Computed values

HSE06 gives sarcopside Fe$_3$(PO$_4$)$_2$ an optical dielectric constant of 3.01, a refractive index of 1.73, a birefringence Δn of 0.068, a below-bandgap Fresnel reflectance of 0.072 and an electronic polarisability of 14.5 Å³ per formula unit. In the lab, it shows a refractive index of 1.675 (sarcopside, at 589 nm, least principal value, natural mineral).

HSE06 predicts that orthorhombic KNbO$_3$ has an optical dielectric constant of 4.54, a refractive index of 2.13, a birefringence Δn of 0.148, a below-bandgap Fresnel reflectance of 0.130 and an electronic polarisability of 8.41 Å³ per formula unit. Experiment gives it an electronic permittivity of 4.5 (single crystal, at 1060 nm, square of refractive index at 1.06 um), a refractive index of 2.33 (at 633 nm) and a size of the birefringence of 0.1789 (orthorhombic, single crystal, at 532 nm).

HSE06 predicts that SmZnPO [R$\bar{3}$m] has an optical dielectric constant of 7.28, a refractive index of 2.70, a birefringence Δn of 0.139, a below-bandgap Fresnel reflectance of 0.211 and an electronic polarisability of 11.1 Å³ per formula unit.

HSE06 predicts that the magnesium indium selenide Mg$_2$In$_2$Se$_5$ [P$\bar{3}$m1] has an optical dielectric constant of 6.16, a refractive index of 2.48, a birefringence Δn of 0.059, a below-bandgap Fresnel reflectance of 0.181 and an electronic polarisability of 34.7 Å³ per formula unit.

HSE06 predicts that Ba3P6O6N8 [P-3] has an optical dielectric constant of 3.46, a refractive index of 1.86, a birefringence Δn of 0.057, a below-bandgap Fresnel reflectance of 0.091 and an electronic polarisability of 32.5 Å³ per formula unit.

r2SCAN gives silinaite (NaLiSi$_2$O$_5$·2H$_2$O) an optical dielectric constant of 2.33, an ionic dielectric constant of 2.91, a refractive index of 1.53, a birefringence Δn of 0.004, a below-bandgap Fresnel reflectance of 0.043 and an electronic polarisability of 10.9 Å³ per formula unit. In the lab, it shows a refractive index of 1.515 (silinaite, at 589 nm, least principal value).

r²SCAN and r²SCAN+rVV10 predicts that the sodium dysprosium selenide NaDySe$_2$ [R$\bar{3}$m] has an optical dielectric constant of 5.49, an ionic dielectric constant of 7.49, a refractive index of 2.34, a birefringence Δn of 0.301, a below-bandgap Fresnel reflectance of 0.162 and an electronic polarisability of 14.3 Å³ per formula unit.

r2SCAN gives beta-Si$_3$N$_4$ an optical dielectric constant of 4.00, an ionic dielectric constant of 3.70, a refractive index of 2.00, a birefringence Δn of 0.021, a below-bandgap Fresnel reflectance of 0.111 and an electronic polarisability of 8.69 Å³ per formula unit. Experimentally, it has an electronic permittivity of 4 and a refractive index of 2.04 (β, single crystal, at 589 nm, along c, immersion).

r2SCAN gives ZrAuIn intermetallic [F$\bar{4}$3m] an optical dielectric constant of 20.7, an ionic dielectric constant of 2.93, a refractive index of 4.55, a birefringence Δn of 0.000, a below-bandgap Fresnel reflectance of 0.409 and an electronic polarisability of 14.0 Å³ per formula unit.

HSE06 predicts that the potassium lead oxide K$_2$PbO$_3$ [P6$_3$/mcm] has an optical dielectric constant of 3.81, a refractive index of 1.95, a birefringence Δn of 0.223, a below-bandgap Fresnel reflectance of 0.104 and an electronic polarisability of 11.2 Å³ per formula unit.

HSE06 predicts that the strontium magnesium copper phosphide Sr$_3$Mg$_2$Cu$_2$P$_4$ [P$\bar{3}$m1] has an optical dielectric constant of 8.10, a refractive index of 2.85, a birefringence Δn of 0.213, a below-bandgap Fresnel reflectance of 0.230 and an electronic polarisability of 40.2 Å³ per formula unit.

r²SCAN and r²SCAN+rVV10 gives La$_4$SeS$_5$ [Immm] an optical dielectric constant of 5.94, an ionic dielectric constant of 11.8, a refractive index of 2.44, a birefringence Δn of 0.006, a below-bandgap Fresnel reflectance of 0.175 and an electronic polarisability of 42.7 Å³ per formula unit.

HSE06 predicts that Ba$_2$CaC$_6$O$_6$N$_6$ [R$\bar{3}$] has an optical dielectric constant of 3.11, a refractive index of 1.76, a birefringence Δn of 0.301, a below-bandgap Fresnel reflectance of 0.076 and an electronic polarisability of 25.6 Å³ per formula unit.

HSE06 gives Sc$_2$VO$_4$(AsO$_4$) [I$\bar{4}$m2] an optical dielectric constant of 3.95, a refractive index of 1.99, a birefringence Δn of 0.169, a below-bandgap Fresnel reflectance of 0.109 and an electronic polarisability of 16.5 Å³ per formula unit.

HSE06 predicts that MnGa2TeS3 [P1] has an optical dielectric constant of 5.80, a refractive index of 2.41, a birefringence Δn of 0.063, a below-bandgap Fresnel reflectance of 0.171 and an electronic polarisability of 25.0 Å³ per formula unit.

HSE06 predicts that the zirconium tungsten molybdenum oxide ZrWMoO$_8$ [P3m1] has an optical dielectric constant of 3.60, a refractive index of 1.90, a birefringence Δn of 0.128, a below-bandgap Fresnel reflectance of 0.096 and an electronic polarisability of 18.5 Å³ per formula unit.

HSE06 gives Ba$_2$Sr$_3$CaMg$_2$Si$_4$O$_{16}$ [Pm] an optical dielectric constant of 3.06, a refractive index of 1.75, a birefringence Δn of 0.039, a below-bandgap Fresnel reflectance of 0.074 and an electronic polarisability of 35.2 Å³ per formula unit.

r2SCAN gives ZnSbF7 [Imma] an optical dielectric constant of 1.98, an ionic dielectric constant of 3.20, a refractive index of 1.41, a birefringence Δn of 0.028, a below-bandgap Fresnel reflectance of 0.029 and an electronic polarisability of 8.34 Å³ per formula unit.

HSE06 gives Ba$_2$MgAsP [Cmc2$_1$] an optical dielectric constant of 7.56, a refractive index of 2.75, a birefringence Δn of 0.080, a below-bandgap Fresnel reflectance of 0.218 and an electronic polarisability of 25.5 Å³ per formula unit.

r2SCAN gives La$_2$Al$_2$GeS$_8$ [Cmc2$_1$] an optical dielectric constant of 5.93, an ionic dielectric constant of 7.81, a refractive index of 2.44, a birefringence Δn of 0.073, a below-bandgap Fresnel reflectance of 0.175 and an electronic polarisability of 44.1 Å³ per formula unit.

HSE06 gives SrGeN$_2$ [I$\bar{4}$2d] an optical dielectric constant of 5.03, a refractive index of 2.24, a birefringence Δn of 0.100, a below-bandgap Fresnel reflectance of 0.147 and an electronic polarisability of 7.84 Å³ per formula unit.

HSE06 gives KSrAsO$_4$·8H$_2$O [I4$_1$md] an optical dielectric constant of 2.25, a refractive index of 1.50, a birefringence Δn of 0.017, a below-bandgap Fresnel reflectance of 0.040 and an electronic polarisability of 20.8 Å³ per formula unit.

r2SCAN predicts that the strontium magnesium zirconium sulfide Sr$_2$MgZrS$_5$ [Cmc2$_1$] has an optical dielectric constant of 5.60, an ionic dielectric constant of 22.0, a refractive index of 2.37, a birefringence Δn of 0.227, a below-bandgap Fresnel reflectance of 0.165 and an electronic polarisability of 30.9 Å³ per formula unit.

r2SCAN predicts that La$_3$AuSiS$_7$ [P6$_3$] has an optical dielectric constant of 6.78, an ionic dielectric constant of 8.46, a refractive index of 2.60, a birefringence Δn of 0.020, a below-bandgap Fresnel reflectance of 0.198 and an electronic polarisability of 43.6 Å³ per formula unit.